First-principles data

Calculations on Sc4Fe7Ge6 [Im-3m] with DFT (PBE) yield a highest spin moment of any atom of 1.690 Bohr magnetons.
With r2SCAN meta-GGA, we obtain for NaLuVO₄ [#57] a highest spin moment of any atom of 0.950 Bohr magnetons.
Calculations on BaSrNiWO₆ [#216] (under uniaxial strain of -0.8% in the [001] direction) with r2SCAN meta-GGA yield a highest spin moment of any atom of 1.695 Bohr magnetons, an energy relative to the unstrained structure of 0.521 meV atom⁻¹ and a uniaxial stress (tension positive) of -1.509 GPa.
Calculations on RbFeTe₂ [#15] (biaxially strained by -0.75% in the (100) plane) with DFT (PBE) yield a highest spin moment of any atom of 2.916 Bohr magnetons, an energy relative to the unstrained structure of 0.318 meV atom⁻¹ and an average in-plane normal stress (+ tensile, − compressive) of -0.178 GPa.
With HSE06 hybrid DFT, we obtain for CdMnTe₂ [#8] a highest spin moment of any atom of 4.424 Bohr magnetons.
Calculations on Pb₂CuTeO₆ [#87] with DFT (PBE) yield a highest spin moment of any atom of 0.719 Bohr magnetons.
Calculations on Li₇Mn₄CoO₁₂ [#5] with DFT (PBEsol) (remark: not the ground state) yield a highest spin moment of any atom of 3.452 Bohr magnetons.
Calculations on Cs₂TlVF₆ [#166] with PBE+U yield a highest spin moment of any atom of 1.890 Bohr magnetons.
Calculations on CuSeO4 [Cmcm] with BLYP yield a highest spin moment of any atom of 0.648 Bohr magnetons. Experimentally, CuSeO4 (Pnma) has an ordered moment of 0.9 μB (for Cu, 7.2 K).
Calculations on Rb₂Mn₂CoO₄ [#15] with PBE+U yield a highest spin moment of any atom of 4.500 Bohr magnetons.
With PBE+U, we obtain for K₃FeAs₂O₈ [#15] a highest spin moment of any atom of 4.340 Bohr magnetons.
Calculations on O3-type NaCrS2 [R-3m] (-2% biaxial strain in the (0001) plane) with DFT (PBE) yield a highest spin moment of any atom of 2.699 Bohr magnetons. When unstrained NaCrS2 (R-3m) is measured, the ordered moment is 2.48 μB (for Cr, powder neutron diffraction).
Calculations on a free-standing 2D crystal of SnGeRhVTe₆ with HSE06 hybrid DFT yield a highest spin moment of any atom of 2.012 Bohr magnetons.
Calculations on CeRuPO [P4/nmm] with DFT (PBE) yield a highest spin moment of any atom of 1.016 Bohr magnetons.
With HSE06 hybrid DFT, we obtain for rocksalt chromium nitride [#225] (remark: not the ground state) a highest spin moment of any atom of 2.514 Bohr magnetons. Measurements on CrN (Fm-3m) find an ordered moment of 2.4 μB (for Cr, in the orthorhombic phase below the Néel point, by neutron diffraction).
Calculations on Na6Fe2O5 [P42/mnm] with PBE+U yield a highest spin moment of any atom of 3.650 Bohr magnetons.
Calculations on Li₂MnF₆ (lithium hexafluoromanganate(IV)) [#163] with DFT (PBE) yield a highest spin moment of any atom of 2.690 Bohr magnetons.
Calculations on a sheet of VNBr with DFT (PBEsol) yield a highest spin moment of any atom of 1.058 Bohr magnetons.
With PBE+U, we obtain for a free-standing 2D crystal of CoCl₂ (cobalt(II) chloride) (uniaxial strain ε_yy = +1%, y in-plane and ⊥ shortest lattice vector) a highest spin moment of any atom of 2.681 Bohr magnetons, an energy relative to the unstrained structure of 0.266 meV atom⁻¹ and a uniaxial stress as force per unit width (positive for tension) of 0.360 N/m.
Calculations on Cs₂TlFeF₆ [#225] with DFT (PBE) yield a highest spin moment of any atom of 4.139 Bohr magnetons.
With DFT (PBE), we obtain for LuCoNiO₄ [#160] (remark: doubtful) a highest spin moment of any atom of 1.557 Bohr magnetons.
With revPBE+U, we obtain for CdCl2-type NiCl2 [R-3m] a highest spin moment of any atom of 1.729 Bohr magnetons. When NiCl2 (R-3m) is measured, the ordered moment is 2.11 μB (CdCl2 type, for Ni).
With LDA+U, we obtain for CdMnTi₂O₆ [#146] ((0001) in-plane biaxial strain of +1.5%, no out-of-plane cell relaxation) a highest spin moment of any atom of 4.581 Bohr magnetons.
Calculations on NiAg₃ [#221] (in the unit cell of PtAg₃) with DFT (PBE) yield a highest spin moment of any atom of 0.000 Bohr magnetons, a G_VRH of 22.64 GPa, a Hill Young's modulus E_H of 61.77 GPa, a stiffness matrix element C11 of 87.01 GPa, a stiffness matrix element C12 of 70.05 GPa and a stiffness matrix element C44 of 42.62 GPa.